{"compound": "Al₂AsIn₂N₃", "space_group": "Cm", "system": "uniaxial [010] strain of -1.2%", "method": "DFT-PBEsol", "energy relative to the unstrained cell [meV/atom]": 0.988, "uniaxial stress, positive in tension [GPa]": -1.514}
{"compound": "PtCuAl4", "space_group": "P4/mmm", "method": "WC", "density of states within about 0.2 eV of the Fermi level [states/eV per atom]": 0.359}
{"compound": "yttrium tantalate (YTaO₄)", "space_group": "P4̄m2", "method": "DFT (LDA)", "lattice constant a [Å]": 3.533, "lattice constant c [Å]": 5.273, "density [g/cm³]": 8.423, "mean distance to the nearest neighbour [Å]": 2.092, "expt.": "YTaO4 (phase not stated): density = 7.5 g/cm³ (Nb-activated phosphor)"}
{"compound": "Mg₅O₆Zn", "space_group": "P31m", "system": "+3% biaxial strain parallel to (101̄0)", "method": "DFT (r2SCAN)", "remark": "doubtful", "hole mass (harmonic mean over directions) [m_e]": 1.442}
{"compound": "K₂NbO₆Ta", "space_group": "P4/mmm", "system": "under 8 GPa", "method": "DFT-PBEsol", "change in volume [%]": -3.663}
{"compound": "fluorite-type PtGa2", "space_group": "Fm-3m", "system": "on the lattice of AuGa2", "method": "DFT (r2SCAN)", "theoretical band gap [eV]": 0.0, "expt.": "unstrained PtGa2 (CaF2 type, Fm-3m): band gap = 0 eV (a metal, no gap)"}
{"compound": "zinc blende beryllium telluride", "method": "HSE06+D3(BJ)", "theoretical band gap [eV]": 2.6, "expt.": "band gap = 2.7 eV (zincblende)"}
{"compound": "BiPbSbTe₄", "space_group": "I4̄m2", "system": "under 1 GPa", "method": "PET-OMat-S (machine-learned potential)", "volume [Å³/atom]": 36}
{"compound": "NiSi2", "space_group": "Fm-3m", "method": "PET-OMat-S (machine-learned potential)", "lowest optical phonon at the zone centre (negative if imaginary) [cm⁻¹]": 292.0}
{"compound": "WSb", "space_group": "P63/mmc", "system": "on the lattice of CrSb", "method": "RPBE", "theoretical band gap [eV]": 0.0}
{"compound": "PbGeSi4N8", "space_group": "F-43m", "method": "PET-MAD-S 1.6+D3(BJ) (machine-learned potential)", "shear modulus (Hill average) [GPa]": 156.8, "Young's modulus (Hill average) [GPa]": 389.6, "elastic constant C11 [GPa]": 372.7, "elastic constant C12 [GPa]": 191.2, "elastic constant C44 [GPa]": 226.2, "Poisson's ratio (Hill average)": 0.242}
{"compound": "h-BN", "space_group": "P63/mmc", "system": "+1.6% uniaxial strain along [1-100], other dimensions held", "method": "rev-vdW-DF2", "energy relative to the unstrained cell [meV/atom]": 6.004, "uniaxial stress, positive in tension [GPa]": 13.60}
{"compound": "CuCd", "space_group": "Pm-3m", "method": "AM05", "density of states within about 0.2 eV of the Fermi level [states/eV per atom]": 0.259}
{"compound": "HfNbSi₄Ti₂", "space_group": "Pmmm", "system": "under 5 GPa", "method": "DFT-PBEsol", "volume [Å³/atom]": 15}
{"compound": "Co₃Ir₄Ru", "space_group": "P2", "system": "shear strain of +2.25% between the [001] and [010] directions", "method": "DFT-PBE", "remark": "doubtful", "energy relative to the unstrained cell [meV/atom]": 3.696, "shear stress [GPa]": 3.969}
{"compound": "Li2Mg4CoAu", "space_group": "R-3m", "method": "MACE-MPA-0 (machine-learned potential)", "formation energy [eV/atom]": -0.2}
{"compound": "Ag₃Ni₃Sn₂", "space_group": "Pmm2", "method": "DFT (r2SCAN)", "remark": "doubtful: it includes the strain energy of another functional's geometry", "formation energy [eV/atom]": 0.1}
{"compound": "CuLaS₂", "space_group": "P2₁/c", "system": "uniaxial strain ∥ [010]: +2%, transverse dimensions constant", "method": "hybrid DFT (HSE06)", "theoretical band gap [eV]": 2.2}
{"compound": "ordered ReS₁.₅Se₀.₅", "space_group": "P3̄m1", "method": "PBE+D3(BJ)", "density of states within about 0.4 eV of the Fermi level [states/eV per atom]": 0.737}
{"compound": "Fe₂MnNi₇Pt₂", "space_group": "Pmm2", "method": "DFT (r2SCAN)", "density of states within about 0.4 eV of the Fermi level [states/eV per atom]": 0.546, "spin polarisation near the Fermi level [%]": -36.99, "largest spin moment on one atom [μB]": 3.837}
{"compound": "ordered Sn₁.₅Ge₀.₅C", "space_group": "I4̄m2", "method": "PET-MAD-S 1.6 (machine-learned potential)", "lowest optical phonon at the zone centre (negative if imaginary) [cm⁻¹]": 70.78}
{"compound": "ZrPtS4", "space_group": "P2/m", "method": "PBE+D3(BJ)", "remark": "doubtful", "mean electronic relative permittivity": 13.88, "long-wavelength refractive index (mean over directions)": 3.725}
{"compound": "ordered AlSb₀.₂₅As₀.₇₅", "space_group": "Pmm2", "method": "DFT (r2SCAN)", "lowest optical phonon at the zone centre (negative if imaginary) [cm⁻¹]": 74.49}
{"compound": "titanium orthosilicate (TiSiO₄)", "space_group": "Cmmm", "system": "uniaxial [001] strain of +1.5%", "method": "DFT (LDA)", "theoretical smallest direct gap [eV]": 0.998}
{"compound": "Ni₄O₈SiTi", "space_group": "F4̄3m", "method": "PBE+U", "lattice constant a [Å]": 8.272}
{"compound": "triiron tetraselenide (Fe₃Se₄)", "space_group": "C2/m", "system": "+1.6% biaxial strain parallel to (010)", "method": "DFT-PBEsol", "density of states within about 0.2 eV of the Fermi level [states/eV per atom]": 0.860, "spin polarisation near the Fermi level [%]": -38.42, "largest spin moment on one atom [μB]": 1.646, "expt.": "unstrained Fe3Se4 (monoclinic, pseudo NiAs type, C2/m): ordered moment = 2.27 μB (powder, for Fe, 4.2 K, Fe(2) site, 4(i), neutron diffraction)"}
{"compound": "ordered ZnSe₀.₇₅Te₀.₂₅", "space_group": "Cm", "method": "DFT (LDA)", "mean electron effective mass [m_e]": 0.09}
{"compound": "NbTiC", "space_group": "P3m1", "method": "DFT-PBEsol", "volume [Å³/atom]": 13}
{"compound": "Fe3Pt2Pd3Mn4", "space_group": "P2/m", "method": "PET-OMat-S (machine-learned potential)", "remark": "not the ground state", "formation energy [eV/atom]": -0.1}
{"compound": "Ba₂O₉SrTi₃", "space_group": "P4mm", "system": "+1.6% biaxial strain parallel to (001)", "method": "rigid-ion Morse (force field)", "remark": "doubtful", "volume [Å³/atom]": 13}
{"compound": "Al₂Mn₂PbSi", "space_group": "P4mm", "system": "spin-unpolarized", "method": "rSCAN", "theoretical band gap [eV]": 0.0}
{"compound": "In₆NP₃Sb₂", "space_group": "P3m1", "system": "uniaxial [11̄00] strain of -1.6%", "method": "PET-OMat-S (machine-learned potential)", "energy relative to the unstrained cell [meV/atom]": 1.150, "uniaxial stress, positive in tension [GPa]": -0.837}